Within r2SCAN+rVV10, disodium tungstate (Na2WO4) (space group C2/c, no. 15) is found to have a calculated minimum direct energy gap of 4.38 eV.
CdInAsS (space group R3m, no. 160) was studied in r2SCAN+rVV10, where its calculated minimum direct energy gap equals 0.54 eV.
K2(ClF4)(HF2) (space group P-1) was studied in HSE06 hybrid DFT, where its calculated minimum direct energy gap equals 6.14 eV, its theoretical density equals 2.14 g/cm^3 and its decomposition energy (negative if stable) equals 2 meV per atom.
Hg2I2ClF (space group Cm, no. 8) was studied in HSE06 hybrid DFT, where its calculated minimum direct energy gap equals 2.90 eV.
LiYbCl3 (space group Cmcm) was studied in HSE06 hybrid DFT, where its calculated minimum direct energy gap equals 3.54 eV.
Sr6Mg2(CO4)(BO3)4 (space group Fd-3, no. 203) was studied in HSE06 hybrid DFT, where its calculated minimum direct energy gap equals 5.05 eV.
Tl2SnSb2Se6 (space group P-3, no. 147) was studied in HSE06 hybrid DFT, where its calculated minimum direct energy gap equals 1.33 eV.
zinc cadmium selenocyanate (CdZn(SeCN)4) (space group I-4, no. 82) was studied in HSE06 hybrid DFT, where its calculated minimum direct energy gap equals 4.44 eV.
Within HSE06 hybrid DFT, LiNbO3-type ZnTiO3 (space group R3c) is found to have a calculated minimum direct energy gap of 4.64 eV. In experiments on ZnTiO3 (R-3), the band gap is 3.1 eV.
Within HSE06 hybrid DFT, Mg2ZnAsP (space group P2/m, no. 10) is found to have a calculated minimum direct energy gap of 1.49 eV.
InSb2S4Cl (space group C2/m, no. 12) was studied in HSE06+D3, where its calculated minimum direct energy gap equals 2.22 eV, its theoretical density equals 4.68 g/cm^3 and its decomposition energy (negative if stable) equals -4 meV per atom. In the lab, it shows a band gap of 1.8 eV (UV-vis diffuse reflectance).
thallous iodate (TlIO3) (space group R3m, no. 160) was studied in r2SCAN meta-GGA, where its calculated minimum direct energy gap equals 3.09 eV.
Zn2(NO3)Cl3 (space group C2) was studied in HSE06 hybrid DFT, where its calculated minimum direct energy gap equals 5.65 eV.
cesium silver antimony bromide (Cs2AgSbBr6) (space group P-3m1, no. 164) was studied in HSE06 hybrid DFT, where its calculated minimum direct energy gap equals 3.38 eV.
Within HSE06 hybrid DFT, LiCuS (space group Cmcm) is found to have a calculated minimum direct energy gap of 2.94 eV.
Within HSE06 hybrid DFT, SnBrF (space group Pnma) is found to have a calculated minimum direct energy gap of 3.42 eV.
CuAlAsI (space group R3m, no. 160) was studied in HSE06 hybrid DFT, where its calculated minimum direct energy gap equals 2.33 eV, its theoretical density equals 4.79 g/cm^3 and its decomposition energy (negative if stable) equals 86 meV per atom.
ThZnAsN (space group R-3m) was studied in HSE06 hybrid DFT, where its calculated minimum direct energy gap equals 1.45 eV.
Within r2SCAN meta-GGA, calcium phosphide (Ca3P2) (space group Pnma, no. 62) is found to have a calculated minimum direct energy gap of 1.36 eV.
Within HSE06 hybrid DFT, Cs2MoO2S2 (space group C2/c, no. 15) is found to have a calculated minimum direct energy gap of 3.26 eV.
intermetallic Hf2Au2GaAl (space group P-4m2, no. 115) was studied in HSE06 hybrid DFT, where its calculated minimum direct energy gap equals 0.91 eV, its theoretical density equals 11.56 g/cm^3 and its decomposition energy (negative if stable) equals 36 meV per atom.
Within HSE06 hybrid DFT, Na7TaAs4 (sodium tantalum arsenide) (space group Pmn2_1, no. 31) is found to have a calculated minimum direct energy gap of 1.98 eV and a calculated band gap including spin-orbit coupling of 1.82 eV.
LiCuZrS3 (space group Cmc21) was studied in r2SCAN meta-GGA, where its calculated minimum direct energy gap equals 0.82 eV.
Within HSE06 hybrid DFT, BaS (space group P63/mmc) is found to have a calculated minimum direct energy gap of 3.22 eV. Experimentally, BaS (phase not stated) has a smallest direct gap of 3.94 eV (2 K, at X).